DFT results

MACE-MPA-0 (machine-learned potential) gives HfZr2CrN4 (P4mm) (remark: not the ground state) an elastic constant C44 of 87.25 GPa. MACE-MPA-0 (machine-learned potential) gives LiMgH2 (P4/mmm, tetragonal) an elastic constant C44 of 22.72 GPa, a Poisson's ratio (Hill average) of 0.206, a longitudinal speed of sound in a polycrystal of 7.373 km/s, a transverse speed of sound in a polycrystal of 4.486 km/s and an elastic Debye temperature of 650.2 K. MACE-MPA-0 (machine-learned potential) gives BaLi9Co2 (P6/mmm, hexagonal) an elastic constant C44 of 8.16 GPa, a Poisson's ratio (Hill average) of 0.258, a longitudinal speed of sound in a polycrystal of 3.734 km/s, a transverse speed of sound in a polycrystal of 2.134 km/s and an elastic Debye temperature of 262.9 K. EAM (force field) gives Mo2Co (I4/mcm, tetragonal) an elastic constant C44 of 131.9 GPa, a Poisson's ratio (Hill average) of 0.284, a longitudinal speed of sound in a polycrystal of 6.593 km/s, a transverse speed of sound in a polycrystal of 3.618 km/s and an elastic Debye temperature of 494.5 K. PET-OMat-S (machine-learned potential) gives Mg2CdZn5Te8 (R3m) an elastic constant C44 of 14.07 GPa, a Poisson's ratio (Hill average) of 0.310, a longitudinal speed of sound in a polycrystal of 3.526 km/s, a transverse speed of sound in a polycrystal of 1.850 km/s and an elastic Debye temperature of 194.8 K. Stillinger-Weber (force field) predicts that ordered HgS0.8Se0.2 (R3m, rhombohedral) has an elastic constant C44 of 20.71 GPa, a Poisson's ratio (Hill average) of 0.342, a longitudinal speed of sound in a polycrystal of 3.492 km/s, a transverse speed of sound in a polycrystal of 1.713 km/s and an elastic Debye temperature of 194.1 K. PBE gives RbN2 (I4/mmm, tetragonal) an elastic constant C44 of 3.09 GPa. PET-MAD-S 1.6 (machine-learned potential) predicts that LiSbS2 (R-3m, rhombohedral) has an elastic constant C44 of 25.23 GPa, a Poisson's ratio (Hill average) of 0.245, a longitudinal speed of sound in a polycrystal of 4.579 km/s, a transverse speed of sound in a polycrystal of 2.660 km/s and an elastic Debye temperature of 321.8 K. SevenNet-l3i5 (machine-learned potential) predicts that Mg6SSe5 (R3) has an elastic constant C44 of 16.15 GPa, a Poisson's ratio (Hill average) of 0.331, a longitudinal speed of sound in a polycrystal of 4.816 km/s, a transverse speed of sound in a polycrystal of 2.422 km/s and an elastic Debye temperature of 271.9 K. WC predicts that Y2RhZn (P4/mmm) has an elastic constant C44 of 36.91 GPa, a Poisson's ratio (Hill average) of 0.333, a longitudinal speed of sound in a polycrystal of 4.357 km/s, a transverse speed of sound in a polycrystal of 2.181 km/s and an elastic Debye temperature of 266.2 K. SevenNet-l3i5 (machine-learned potential) gives ε-titanium(II) hydride an elastic constant C44 of 44.86 GPa, a Poisson's ratio (Hill average) of 0.416, a longitudinal speed of sound in a polycrystal of 7.165 km/s, a transverse speed of sound in a polycrystal of 2.716 km/s and an elastic Debye temperature of 475.6 K. r²SCAN predicts that B2 rhodium aluminide (Pm-3m, cubic) has an elastic constant C44 of 123.2 GPa, a Poisson's ratio (Hill average) of 0.289, a longitudinal speed of sound in a polycrystal of 6.640 km/s, a transverse speed of sound in a polycrystal of 3.618 km/s and an elastic Debye temperature of 508.0 K. PET-OMat-S+D3(BJ) (machine-learned potential) gives InGaS2 (P-6m2) an elastic constant C44 of 9.37 GPa and a Poisson's ratio (Hill average) of 0.264. MACE-MPA-0 (machine-learned potential) predicts that MnFePtCo (P4mm, tetragonal) has an elastic constant C44 of 117.0 GPa, a Poisson's ratio (Hill average) of 0.344, a longitudinal speed of sound in a polycrystal of 4.845 km/s, a transverse speed of sound in a polycrystal of 2.364 km/s and an elastic Debye temperature of 334.2 K. PET-MAD-S 1.6+D3(BJ) (machine-learned potential) predicts that Mg3PSb (P3m1, trigonal) has an elastic constant C44 of 24.18 GPa, a Poisson's ratio (Hill average) of 0.370, a longitudinal speed of sound in a polycrystal of 4.667 km/s, a transverse speed of sound in a polycrystal of 2.118 km/s and an elastic Debye temperature of 253.2 K. PBE gives rock salt lutetium monoselenide (Fm-3m, cubic) an elastic constant C44 of 3.57 GPa and a Poisson's ratio (Hill average) of 0.379. PET-OMat-S+D3(BJ) (machine-learned potential) gives ordered GaTe0.5Se0.5 (R3m, rhombohedral) an elastic constant C44 of 11.62 GPa and a Poisson's ratio (Hill average) of 0.237. PET-MAD-S 1.6 (machine-learned potential) predicts that CuBaGaF6 (P312, trigonal) has an elastic constant C44 of 13.38 GPa. PET-OMat-S (machine-learned potential) predicts that CdAs2O6 (cadmium metaarsenate) (P-31m, trigonal) has an elastic constant C44 of 36.64 GPa, a Poisson's ratio (Hill average) of 0.299, a longitudinal speed of sound in a polycrystal of 6.028 km/s, a transverse speed of sound in a polycrystal of 3.227 km/s and an elastic Debye temperature of 473.4 K. PET-OMat-S (machine-learned potential) predicts that CdAg6Cl8 (Fm-3m, cubic) has an elastic constant C44 of 5.25 GPa. PBEsol predicts that Zn2HgSeTe2 (I-4m2, tetragonal) (lattice parameters set to Cd2HgSeTe2 values) has an elastic constant C44 of 22.34 GPa, a Poisson's ratio (Hill average) of 0.200, a longitudinal speed of sound in a polycrystal of 2.915 km/s, a transverse speed of sound in a polycrystal of 1.786 km/s and an elastic Debye temperature of 184.3 K. MACE-MPA-0 (machine-learned potential) predicts that Ga2AlN2As (P3m1, trigonal) has an elastic constant C44 of 40.05 GPa, a Poisson's ratio (Hill average) of 0.303, a longitudinal speed of sound in a polycrystal of 5.470 km/s, a transverse speed of sound in a polycrystal of 2.909 km/s and an elastic Debye temperature of 397.2 K. MACE-MPA-0 (machine-learned potential) predicts that LuTiO2S (P4/mmm, tetragonal) has an elastic constant C44 of 11.75 GPa and a Poisson's ratio (Hill average) of 0.352. As measured, CuAl2 (I4/mcm) has a Poisson's ratio of 0.34 (4.2 K, ultrasonic pulse-echo). PBE gives fluorite-type copper dialuminide an elastic constant C44 of 61.79 GPa, a Drude plasma energy (mean over directions) of 7.993 eV, a resistivity times mean free path, ρλ (mean over directions) of 9.318 10⁻¹⁶ Ω m², a Poisson's ratio (Hill average) of 0.264, a longitudinal speed of sound in a polycrystal of 6.474 km/s and a transverse speed of sound in a polycrystal of 3.666 km/s. Stillinger-Weber (force field) gives ordered Hg0.5Zn0.5S (R3m, rhombohedral) an elastic constant C44 of 23.26 GPa, a Poisson's ratio (Hill average) of 0.353, a longitudinal speed of sound in a polycrystal of 4.502 km/s, a transverse speed of sound in a polycrystal of 2.145 km/s and an elastic Debye temperature of 255.1 K. PET-OMat-S (machine-learned potential) predicts that ZrTa5C6 (P-3m1, trigonal) has an elastic constant C44 of 214.9 GPa, a Poisson's ratio (Hill average) of 0.241, a longitudinal speed of sound in a polycrystal of 6.457 km/s, a transverse speed of sound in a polycrystal of 3.774 km/s and an elastic Debye temperature of 552.3 K. PBEsol predicts that ordered SnS0.5Te0.5 (R-3m, rhombohedral) has an elastic constant C44 of 50.48 GPa, a Poisson's ratio (Hill average) of 0.258, a longitudinal speed of sound in a polycrystal of 3.943 km/s, a transverse speed of sound in a polycrystal of 2.251 km/s and an elastic Debye temperature of 247.9 K. PET-MAD-S 1.6 (machine-learned potential) gives CdBe4S5 (R3m) an elastic constant C44 of 37.94 GPa. MACE-MPA-0 (machine-learned potential) gives ZnSnO3 (zinc tin trioxide) (R-3, rhombohedral) (lattice parameters set to ZnGeO3 values) an elastic constant C44 of 59.12 GPa. MACE-MPA-0 (machine-learned potential) predicts that Eu2ZrTiO6 (P4/mmm) has an elastic constant C44 of 79.04 GPa. Stillinger-Weber (force field) predicts that Cd5ZnS5Se (P3m1, trigonal) has an elastic constant C44 of 35.15 GPa, a Poisson's ratio (Hill average) of 0.253, a longitudinal speed of sound in a polycrystal of 4.888 km/s, a transverse speed of sound in a polycrystal of 2.811 km/s and an elastic Debye temperature of 320.8 K. SevenNet-l3i5 (machine-learned potential) gives Cs2SeBr3I3 (R3m, rhombohedral) an elastic constant C44 of 2.44 GPa, a Poisson's ratio (Hill average) of 0.328, a longitudinal speed of sound in a polycrystal of 1.559 km/s, a transverse speed of sound in a polycrystal of 0.789 km/s and an elastic Debye temperature of 74.85 K.